* MoWS2Se2 [#156]: GFN1-xTB (tight binding) mean atomic volume 18.1 Å^3/atom
* Zn2SSe [#156], -2.4% biaxial strain in the (0001) plane: DFT (LDA) mean atomic volume 19.6 Å^3/atom
* B2 ruthenium monoaluminide [#221], -1% biaxial strain in the (111) plane: rev-vdW-DF2 mean atomic volume 13.3 Å^3/atom; vs experimental value: unstrained RuAl (Pm-3m): volume = 13.39 Å³/atom (diffraction)
* InBN2 [#156]: WC mean atomic volume 10.4 Å^3/atom
* 2H-MoTe2 [P63/mmc], +2% uniaxial strain along [11-20]: vdW-DF-cx mean atomic volume 25.7 Å^3/atom; vs experimental value: unstrained MoTe2 (P63/mmc): volume = 24.96 Å³/atom (diffraction)
* Pt3Se2Te4 [#12], C2/m order with 44% unlike pairs: PBE+D3(BJ) mean atomic volume 22.8 Å^3/atom
* GeHfSiO6 [#1]: DFT (PBEsol) mean atomic volume 15.9 Å^3/atom
* Bi7Pt4Sb [#146], -0.8% biaxial strain in the (0001) plane: PET-OMat-S (machine-learned potential) mean atomic volume 26.0 Å^3/atom
* Ni3CoSi8 [#65], +1% biaxial strain in the (001) plane: MACE-MPA-0 (machine-learned potential) mean atomic volume 13.4 Å^3/atom
* Rb2Cs3Cl5 [#123]: PET-MAD-S 1.6 (machine-learned potential) mean atomic volume 33.5 Å^3/atom
* Ni4SiGe3 [#6], +1% biaxial strain in the (001) plane: DFT (PBE) mean atomic volume 13.5 Å^3/atom
* Ti3CN2 [P-3m1], +0.5% biaxial strain in the (0001) plane: GFN1-xTB (tight binding) mean atomic volume 9.5 Å^3/atom
* B82 InNi2, at 10 GPa: DFT (PBEsol) mean atomic volume 12.7 Å^3/atom; vs experimental value: InNi2 (P63/mmc) at ambient pressure: volume = 12.97 Å³/atom (diffraction)
* CaGe4S5 [#139]: vdW-DF-C09 mean atomic volume 20.5 Å^3/atom
* Cd3STe2 [#164]: DFT (PBE) mean atomic volume 26.1 Å^3/atom
* CrDyB4 [#55]: DFT (PBE) mean atomic volume 9.8 Å^3/atom